Calculated properties

* BaPdSn (space group P4/nmm): r2SCAN meta-GGA calculated band gap 0.00 eV
* wurtzite CdS (space group P63mc): HSE06 with spin-orbit coupling calculated band gap 2.21 eV; vs experiment: band gap = 2.42 eV
* CsCdSbS3 (space group Ama2): HSE06 hybrid DFT calculated band gap 3.19 eV
* CaBiBr2 (space group P-3m1): HSE06 hybrid DFT calculated band gap 1.10 eV
* Ca3GaAs3 (space group Pnma): HSE06 hybrid DFT calculated band gap 1.01 eV
* HgAu2Se2 (space group Cmce): r2SCAN+rVV10 calculated band gap 1.46 eV
* Zr3Pt4Sb4 (space group I-42m): r2SCAN meta-GGA calculated band gap 1.21 eV
* Li3LaBi2 (space group P-3m1): HSE06 hybrid DFT calculated band gap 0.33 eV
* divanadium pentoxide (space group C2/m), NSP calculation: r2SCAN+rVV10 calculated band gap 2.25 eV; vs experiment: V2O5 (orthorhombic, Pmmn): optical gap = 2.2 eV (single crystal, optical absorption edge)
* filled skutterudite SrFe4Sb12: r2SCAN meta-GGA calculated band gap 0.00 eV; vs experiment: band gap = 0 eV (filled skutterudite, a metal, no gap)
* RbLaTe4 (space group P4/nbm): HSE06 hybrid DFT calculated band gap 1.00 eV
* calcium bromide chloride (space group P2/m): DFT (PBE) calculated band gap 5.03 eV
* Rb3LiSn4 (space group P21): HSE06 hybrid DFT calculated band gap 1.37 eV
* PrAuSn (space group P63mc): r2SCAN meta-GGA (remark: 4f levels left out) calculated band gap 0.00 eV
* CdTe (space group P4/nmm): r2SCAN+rVV10 calculated band gap 0.78 eV; vs experiment: CdTe (zincblende, F-43m): band gap = 1.43 eV (298 K)
* lanthanum lutetium oxide (space group R3c): PBE0 calculated band gap 6.51 eV; vs experiment: LaLuO3 (perovskite, Pnma): optical gap = 5.6 eV